Computed values

cubic InN, +3% biaxial strain in the (111) plane / PET-MAD-S 1.6 (machine-learned potential) / V/N 16.2 Å³ per atom; vs experiment: unstrained InN (P63mc): volume = 15.39 Å³/atom (diffraction)
hexagonal CuSe / DFT-LDA / density of states within about 0.4 eV of the Fermi energy 0.326 states/eV per atom